Simulation summary

Calculations on molysite (FeCl3) (R-3) with HSEsol yield a calculated lowest direct bandgap of 2.978 eV and a largest on-site spin moment of 4.080 Bohr magnetons. Experimentally, it has an ordered moment of 4.3 μB (for Fe, 4.2 K, neutron diffraction).
With PBEsol, we obtain for CuLiO6Ta2 (R3, no. 146) a calculated lowest direct bandgap of 1.166 eV.
Calculations on Mg5Cd2O7 (C2/m) (-1% biaxial strain in the (001) plane) with HSE06 yield a calculated lowest direct bandgap of 4.145 eV.
With r2SCAN, we obtain for BiCuOTe (P4/nmm, no. 129) (remark: doubtful: the gap is so narrow that the bands may be crossed or inverted) a calculated lowest direct bandgap of 0.364 eV.
With PBE, we obtain for HfO8Si2Zr (C222, no. 21) a calculated lowest direct bandgap of 3.472 eV.
With HSE06, we obtain for O6Sn2TiZr (P4/mmm, no. 123) a calculated lowest direct bandgap of 2.187 eV.
Calculations on Mo4S6SeTe (Pm, no. 6) (+2.25% shear strain between [010] and [001]) with HSE06@PBE yield a calculated lowest direct bandgap of 1.648 eV.
Calculations on Cd3MgS6Zn2 (P3m1, no. 156) (-2% biaxial strain in the (0001) plane) with HSE06@PBE yield a calculated lowest direct bandgap of 2.379 eV.
Calculations on Li3Na3P2 (Pmmm, no. 47) with PBEsol yield a calculated lowest direct bandgap of 0.636 eV.
With PBEsol, we obtain for monoclinic hafnium oxide (-1.5% biaxial strain in the (001) plane) a calculated lowest direct bandgap of 4.166 eV. As measured, unstrained HfO2 (monoclinic, P21/c) has a smallest direct gap of 5.61 eV (powder, 300 K, diffuse reflectance).
With HSEsol, we obtain for sodium hexafluoroscandate (Fm-3m, no. 225) a calculated lowest direct bandgap of 7.804 eV.
Calculations on a 2D form of lead(II) oxide (-0.5% biaxial strain in its plane) with PBE yield a calculated lowest direct bandgap of 2.600 eV.
Calculations on MgO4Sn3 (P4mm, no. 99) with HSE06 yield a calculated lowest direct bandgap of 2.522 eV.
With r2SCAN, we obtain for aluminum antimonide (+3% biaxial strain in the (001) plane, other dimensions held) a calculated lowest direct bandgap of 1.415 eV. When unstrained AlSb (zincblende, F-43m) is measured, the smallest direct gap is 2.3 eV (295 K, critical point E0, electroreflectance).
With PBE+D3, we obtain for GeO8Si3 (Cmmm, no. 65) (+1.5% biaxial strain in the (001) plane) a calculated lowest direct bandgap of 3.768 eV.
Calculations on Al2CdO6Sn (P-3m1, no. 164) (+1.5% biaxial strain in the (0001) plane) with PBE0 yield a calculated lowest direct bandgap of 1.025 eV.